DFT results

* 4H-Ge [P63/mmc], Rh substituting for Ge (site 2 of 2), 1 in 32: r2SCAN lattice constant a 4.007 Å, lattice constant c 13.08 Å, mean distance from the doped site to its 4 nearest neighbours 2.380 Å, change in volume per atom -0.266 %
* ReO2F3 [P21/c]: r2SCAN+rVV10 lattice constant a 5.363 Å, lattice constant b 4.815 Å, lattice constant c 12.34 Å
* In4PAsSb2 [P-4m2, #115]: r2SCAN lattice constant a 4.442 Å, lattice constant c 12.58 Å
* C15 CeNi2, substitutional Pt impurity at the Ni site (Pt_{Ni}), 1 in every 16 substituted: r2SCAN lattice constant a 7.164 Å, mean distance from the doped site to its 6 nearest neighbours 2.583 Å, change in volume per atom 1.904 %
* RbK2TlCl4 [P2/m, #10], substitutional S impurity at the Cl site (S_{Cl}) (next to 3 K, 1 Rb and 2 Tl), 1 in every 16 substituted: HSE06 lattice constant a 7.912 Å, lattice constant b 4.556 Å, lattice constant c 7.937 Å, mean distance from the doped site to its 6 nearest neighbours 3.225 Å, change in volume per atom -0.200 %
* copper indium ditelluride [Fdd2, #43]: PBEsol lattice constant a 8.745 Å, lattice constant b 8.750 Å, lattice constant c 12.38 Å, density 6.080 g/cm³, mean distance to the nearest neighbour 2.620 Å, mean distance from In to its 4 nearest neighbours 2.816 Å [measured: CuInTe2 (chalcopyrite, I-42d): density 6.1 g/cm³]
* magnesium aluminium oxide spinel, substitutional Ni impurity at the Mg site (Ni_{Mg}), 1 in every 8 substituted: r2SCAN lattice constant a 8.083 Å, mean distance from the doped site to its 4 nearest neighbours 1.944 Å, change in volume per atom -0.038 %
* Sr3Ni4Sb4 [I-42m, #121]: r2SCAN lattice constant a 7.935 Å, lattice constant c 7.935 Å
* D024 TiPt3 [P63/mmc, #194], substitutional Bi impurity at the Ti site (Bi_{Ti}) (site 2 of 2), 1 in every 12 substituted: r2SCAN lattice constant a 5.574 Å, lattice constant c 9.093 Å, mean distance from the doped site to its 12 nearest neighbours 2.882 Å, change in volume per atom 1.434 %
* Ti3Pd [Pm-3n, #223], substitutional Au impurity at the Pd site (Au_{Pd}), 1 in every 8 substituted: r2SCAN lattice constant a 5.047 Å, mean distance from the doped site to its 12 nearest neighbours 2.836 Å, change in volume per atom 0.338 %
* austenite (elemental iron), Au substitutional (Au_{Fe}), 1 in every 27 substituted: r2SCAN lattice constant a 3.674 Å, mean distance from the doped site to its 12 nearest neighbours 2.632 Å, change in volume per atom 1.688 %
* KFeAs [P4/nmm], Cu substituting for Fe, 1 in 8: PBEsol lattice constant a 3.843 Å, lattice constant c 10.58 Å, mean distance from the doped site to its 4 nearest neighbours 2.397 Å, change in volume per atom 0.794 %
* Ti5Ge3 [P63/mcm, #193], substitutional Au impurity at the Ti site (Au_{Ti}) (15-fold site), 1 in every 20 substituted: r2SCAN lattice constant a 7.547 Å, lattice constant c 5.222 Å, mean distance from the doped site to its 15 nearest neighbours 3.090 Å, change in volume per atom 0.240 %
* güggenite (MgCu2O3): r2SCAN lattice constant a 4.017 Å, lattice constant b 9.358 Å, lattice constant c 3.180 Å [measured: a = 4, b = 9.35, c = 3.19 Å (diffraction, on the paper's own axes)]
* Ti2CSn [C2/m, #12]: r2SCAN lattice constant a 5.494 Å, lattice constant b 3.177 Å, lattice constant c 7.148 Å, density 6.235 g/cm³, mean distance to the nearest neighbour 2.347 Å, mean distance from Sn to its 12 nearest neighbours 3.082 Å [measured: Ti2CSn (P63/mmc): density 6.4 g/cm³ (theoretical density from lattice parameters)]
* HfRh2Ga [P4/mmm, #123]: r2SCAN lattice constant a 4.184 Å, lattice constant c 3.504 Å
* Ca4PBr5 [C2/m, #12], substitutional Sb impurity at the P site (Sb_{P}), 1 in every 4 substituted: HSE06 lattice constant a 18.42 Å, lattice constant b 4.269 Å, lattice constant c 8.418 Å, mean distance from the doped site to its 6 nearest neighbours 3.026 Å, change in volume per atom 2.502 %
* LaRu2Ga3 [P6/mmm, #191], substitutional Zn impurity at the Ga site (Zn_{Ga}), 1 in every 18 substituted: r2SCAN lattice constant a 5.509 Å, lattice constant c 4.070 Å, mean distance from the doped site to its 8 nearest neighbours 2.677 Å, change in volume per atom -0.192 %
* MgNb3O8 [Cm, #8], substitutional Cl impurity at the O site (Cl_{O}) (site 2 of 8), 6.25% Cl substitution: r2SCAN lattice constant a 13.16 Å, lattice constant b 3.883 Å, lattice constant c 6.822 Å, mean distance from the doped site to its 3 nearest neighbours 2.476 Å, change in volume per atom 4.776 %
* L12 trinickel silicide, substitutional Bi impurity at the Ni site (Bi_{Ni}), 1 in every 24 substituted: r2SCAN lattice constant a 3.522 Å, mean distance from the doped site to its 12 nearest neighbours 2.623 Å, change in volume per atom 5.056 %
* RhAl5 [I4/mcm, #140], substitutional Cd impurity at the Al site (Cd_{Al}) (2-fold site), 1 in every 20 substituted: r2SCAN lattice constant a 6.363 Å, lattice constant c 9.888 Å, mean distance from the doped site to its 2 nearest neighbours 2.594 Å, change in volume per atom 1.464 %
* Rb2NaRuF6 [Fm-3m]: r2SCAN lattice constant a 8.495 Å, density 4.432 g/cm³, mean distance to the nearest neighbour 2.227 Å, shortest distance between two atoms 2.003 Å
* MnPbTeO6 [P312, #149], substitutional F impurity at the O site (F_{O}), 16.7% F substitution: HSE06 (remark: not the ground state) lattice constant a 5.207 Å, lattice constant c 5.427 Å, mean distance from the doped site to its 2 nearest neighbours 2.190 Å, change in volume per atom 6.035 %
* NbAu2Ag [R3m, #160]: r2SCAN lattice constant a 2.931 Å, lattice constant c 28.34 Å, density 14.05 g/cm³, mean distance to the nearest neighbour 2.888 Å, shortest distance between two atoms 2.873 Å